{"compound": "half-Heusler LiMgP", "space_group": "F-43m", "system": "(110) surface", "method": "r2SCAN+rVV10", "ionization potential [eV]": 4.8}
{"compound": "M-YNbO₄", "method": "r²SCAN", "calculated band gap [eV]": 4.1, "experiment": "band gap 4.4 eV (transmittance)"}
{"compound": "Mn₆Fe₇", "space_group": "C2/m, monoclinic", "system": "along: 0 0 1", "method": "r²SCAN", "ideal tensile strength along c [GPa]": 3.48, "tensile strain at the peak stress [%]": 14}
{"compound": "Mn3B", "space_group": "Pnma", "method": "r²SCAN", "volume [Å³/atom]": 11}
{"compound": "Er₄CuS₃(201) surface", "space_group": "Cmmm, orthorhombic", "method": "r²SCAN", "surface energy [J/m2]": 0.8}
{"compound": "Y₃CoAl₃", "space_group": "Cmcm, orthorhombic", "method": "r²SCAN", "shear modulus [GPa]": 44, "Young's modulus [GPa]": 109}
{"compound": "CaMn₂Ge₂", "space_group": "I4/mmm, tetragonal", "method": "r2SCAN+DMFT at 600 K with a fixed double counting, paramagnetic", "paramagnet's gap by DMFT [eV]": 0.0, "largest instantaneous local moment along one axis by DMFT [μB]": 3.34, "paramagnet's largest lasting local moment along one axis by DMFT [μB]": 3.05}
{"compound": "TlSr₂IrO₆", "space_group": "P-1, triclinic", "method": "r²SCAN", "largest atomic moment [μB]": 0.83, "magnetisation [T]": 0.00}
{"compound": "chi-WCo₃(10-11) surface", "method": "r²SCAN", "surface energy [J/m2]": 3.1}
{"compound": "Mn₃Fe₃Ga₂(113) surface", "space_group": "P-4m2, tetragonal", "method": "r²SCAN", "surface energy [J/m2]": 1.8}
{"compound": "Ca2As", "space_group": "I4/mmm", "method": "r²SCAN", "bulk modulus [GPa]": 41}
{"compound": "chalcopyrite BeSnAs₂", "method": "r2SCAN+rVV10", "magnetic moment [μB/atom]": 0.0}
{"compound": "M'-type YTaO₄", "method": "HSE", "calculated band gap [eV]": 5.7, "experiment": "band gap 5.1 eV (powder, absorption edge and luminescence excitation)"}
{"compound": "FeIr₅(130) surface", "space_group": "Cmmm, orthorhombic", "method": "r2SCAN+rVV10", "surface energy [J/m2]": 3.4}
{"compound": "Lu₃Ni₆Si₂", "space_group": "Im-3m, cubic", "method": "r²SCAN", "volume [Å³/atom]": 14}
{"compound": "stibnite (Sb₂S₃)", "system": "(301) surface", "method": "r2SCAN+rVV10", "surface energy [J/m2]": 0.3}
{"compound": "ordered Mg₇Ga₀.₅Al₀.₅(10-10) surface", "space_group": "P-6m2, hexagonal", "method": "r²SCAN", "surface energy [J/m2]": 0.7}
{"compound": "Fe₃Ir₄", "space_group": "I4/mmm, tetragonal", "method": "r²SCAN", "gain of a spin spiral over the lowest collinear order [meV per magnetic atom]": 0.0, "angle from collinear of the spiral's nearest spins that turn [°]": 0.00, "twist of the spin spiral [° per nm]": 0}
{"compound": "GdMg₅Sb₄(10-11) surface", "space_group": "P-3m1, trigonal", "method": "r²SCAN", "remark": "perhaps lowered by a distortion", "surface energy [J/m2]": 0.5}
{"compound": "Th₃AlC₃(102) surface", "space_group": "P4/mmm, tetragonal", "method": "r²SCAN", "work function [eV]": 3.7}
{"compound": "MnCo2Ga4", "space_group": "P4/mmm", "method": "PBEsol+DMFT at 600 K with a fixed double counting", "magnetic ions' share of the states at the poorer edge of the gap by DMFT, taken as 0 if there is no gap or a wide band sets it [%]": 0.00, "mean lasting moment of the Mn atoms by DMFT [μB]": 2.27}
{"compound": "TiCo₇(11-20) surface", "space_group": "P-6m2, hexagonal", "method": "r²SCAN", "surface energy [J/m2]": 2.2}
{"compound": "ordered CuGa₀.₅Al₀.₅Se₂", "space_group": "I-4, tetragonal", "method": "HSE", "calculated least direct gap [eV]": 1.78, "calculated band gap with spin-orbit coupling [eV]": 1.73, "experiment": "CuGa0.5Al0.5Se2 (alloy): band gap 2.21 eV (single crystal, 10 K, from A exciton series, wavelength-modulated reflectivity)"}
{"compound": "rutile GeO₂", "method": "r²SCAN", "volume [Å³/atom]": 9, "experiment": "volume 9.23 Å³/atom (diffraction)"}